First-principles data

## ZnSc2O4 (Fd-3m)
an optimally tuned hybrid with spin-orbit coupling results
calculated bandgap energy: 5.70 eV

## Sc2SiSe (R-3m)
HSE06 hybrid DFT results
calculated bandgap energy: 0.00 eV

## rutile vanadium dioxide, spin-paired calculation
r2SCAN meta-GGA results
calculated bandgap energy: 0.00 eV
experiment: VO2 (P21/c): band gap = 0.7 eV (300 K)

## Sc2SnTe4 (Pnma)
HSE06 hybrid DFT results
calculated bandgap energy: 1.14 eV

## rock-salt magnesium sulfide, start: r²SCAN
GW (G0W0 from r²SCAN) results
calculated bandgap energy: 4.78 eV

## o-zirconium(IV) nitride
DD-r²SCANH with spin-orbit coupling results
calculated bandgap energy: 2.03 eV
experiment: band gap = 1.8 eV (optical absorption)

## Pd7ZnP2 (I4/mmm, #139)
r2SCAN meta-GGA results
calculated bandgap energy: 0.00 eV

## hexagonal molybdenum ditelluride
HSE06 hybrid DFT results
calculated bandgap energy: 1.19 eV
experiment: band gap = 0.88 eV (2H, 300 K, infrared measurement at ambient conditions)

## Cu2BeGeTe4 (I-4, #82)
HSE06+D3 results
calculated bandgap energy: 0.86 eV

## ordered Mg0.75Hg0.25Te (P-43m, #215)
r²SCAN0 results
calculated bandgap energy: 2.85 eV

## SrSnGeO5 (C2/c, #15)
HSE06 hybrid DFT results
calculated bandgap energy: 4.31 eV

## cadmium oxide (P6_3/mmc, #194)
HSE06 hybrid DFT results
calculated bandgap energy: 1.11 eV
experiment: CdO (Fm-3m): optical gap = 2.3 eV (direct)

## PbLa2Br2 (P-3m1, #164)
HSEsol results
calculated bandgap energy: 0.47 eV

## CaHgSn (P6_3mc, #186)
r²SCAN+rVV10 results
calculated bandgap energy: 0.00 eV

## ordered Mg0.25Hg0.75Se (P-43m, #215)
HSE06 hybrid DFT results
calculated bandgap energy: 0.76 eV

## tricalcium silicate (P6_3mc, #186)
evGW0 results
calculated bandgap energy: 5.57 eV

## Li3VS4 (I-42m, #121)
DD-RSH-CAM results
calculated bandgap energy: 3.77 eV

## CuBe2GaTe4 (I-4, #82)
r²SCANh results
calculated bandgap energy: 1.63 eV

## strontium pyrotantalate (Fd-3m, #227)
HSE06 hybrid DFT results
calculated bandgap energy: 3.08 eV
experiment: Sr2Ta2O7 (Cmcm): band gap = 4.6 eV (powder)

## Zn5In2S8 (P2, #3)
HSE06 hybrid DFT results
calculated bandgap energy: 2.67 eV
experiment: Zn5In2S8 (P3m1): band gap = 2.88 eV (powder, diffuse reflectance)

## GaSnO3 (P-31m, #162)
evGW0 results
calculated bandgap energy: 3.67 eV

## NaTlS2 (Pna2_1, #33)
DD-r²SCANH with spin-orbit coupling results
calculated bandgap energy: 2.61 eV

## Ag2SiSe3 (P2_1/c, #14)
HSE06 hybrid DFT results
calculated bandgap energy: 1.68 eV

## Ba4AsSBr2 (P2/m, #10)
r²SCAN+rVV10 results
calculated bandgap energy: 0.00 eV